Calculated properties

r2SCAN gives Ca3U2PuN6 [C2/m] an average volume per atom of 15 Å^3/atom. r2SCAN predicts that Ni₄Pt₃ [I4/mmm, #139] has an average volume per atom of 13 Å^3/atom. r2SCAN gives MnCo₅ [P4/mmm, #123] an average volume per atom of 11 Å^3/atom. r2SCAN+rVV10 gives C₇H₁₆N₆O₃ [P1̄, #2] an average volume per atom of 8 Å^3/atom. r2SCAN predicts that Ba₂Zn₅Al₃ [P4̄m2, #115] has an average volume per atom of 22 Å^3/atom. r2SCAN+U gives Rb₂CoAuO₄ [Amm2, #38] an average volume per atom of 21 Å^3/atom. r2SCAN predicts that Ta₅Al₃B [P6₃/mcm, #193] has an average volume per atom of 16 Å^3/atom. r2SCAN gives RuPdAl₂ [Fm3̄m, #225] an average volume per atom of 14 Å^3/atom. r2SCAN predicts that Co₂PtSi₄ [R3̄m, #166] has an average volume per atom of 13 Å^3/atom. r2SCAN gives Ba₂CaAu₄Ge₃ [P4̄m2, #115] an average volume per atom of 24 Å^3/atom. r2SCAN gives Y₅ON₄ [Immm, #71] an average volume per atom of 14 Å^3/atom. r2SCAN+U+rVV10 predicts that CuSn(NH₃)₂(OH)₆ [P1̄, #2] has an average volume per atom of 8 Å^3/atom. In experiments on CuSn(NH3)2(OH)6 (P-1), the volume is 7.88 Å³/atom (diffraction). r2SCAN gives Sr₂AgZn₄In₃ [P4̄m2, #115] an average volume per atom of 23 Å^3/atom. r2SCAN predicts that TlSrF₃ [R3c, #161] has an average volume per atom of 20 Å^3/atom. r2SCAN gives Sc₂Ni₂Ga [C2/c, #15] an average volume per atom of 16 Å^3/atom. r2SCAN+rVV10 predicts that C8H24O12Si8 [R-3] has an average volume per atom of 11 Å^3/atom.